DFT results

Q: What does r²SCAN0 give for monoclinic Cs2SnP2Se6 (No. 14)?
A: The lattice constant a is 10.206 Å, the lattice constant b is 12.980 Å, the lattice constant c is 11.519 Å and the cell angle β is 94.63 degrees.

Task: estimate the MS2 result for orpiment (As2S3).
Answer: lattice constant a 4.482 Å, lattice constant b 10.354 Å, lattice constant c 12.083 Å and cell angle β 111.41 degrees
When it is measured, a = 4.263, b = 9.606, c = 12.184 Å (monoclinic alpha (orpiment), 300 K, P21/c setting, synchrotron powder XRD, on the paper's own axes).

Q: What does vdW-DF2 give for 3C-AlN?
A: The lattice constant a is 4.440 Å.
In experiments on it, a = 4.373 Å (zincblende).

Task: estimate the rev-vdW-DF2 result for orthorhombic AgNbO3 (No. 57).
Answer: lattice constant a 5.570 Å, lattice constant b 5.644 Å and lattice constant c 15.622 Å
Measurements on it find a = 5.547, b = 5.604, c = 15.642 Å (polycrystal, 295 K, on the paper's own axes).